DFT results

We ran SevenNet-0 (machine-learned potential) on BaPbTi2O6 (Pmm2, no. 25) and found that its atomic volume is 13.2 Å³/atom.

We ran optB86b-vdW on Zr2GeSiO8 (Cmm2, no. 35) and found that its atomic volume is 10.8 Å³/atom.

When Co3NiSi4 (R3, no. 146) is calculated with MACE-MPA-0 (machine-learned potential), the atomic volume is 10.8 Å³/atom.

In the lab, unstrained Sr2FeTaO6 (P21/c) shows a volume of 12.57 Å³/atom (diffraction). When Sr2FeTaO6 (P4/mmm, no. 123) (+0.5% uniaxial strain parallel to [100]) is calculated with DFT (PBEsol), the atomic volume is 12.4 Å³/atom.